Benchmark for C10H8Br2N2Zn (P-1)

Volume. Calculations give 12.04 Å³/atom with r²SCAN+rVV10. Measurements give 12.79 Å³/atom (172 K, diffraction) and 12.95 Å³/atom (212 K, diffraction).